RbMg(CO3)F (P-62m): theory against experiment

Volume: calculated: r2SCAN 13.19 Å³/atom | lab: 13.21 Å³/atom (293 K, diffraction)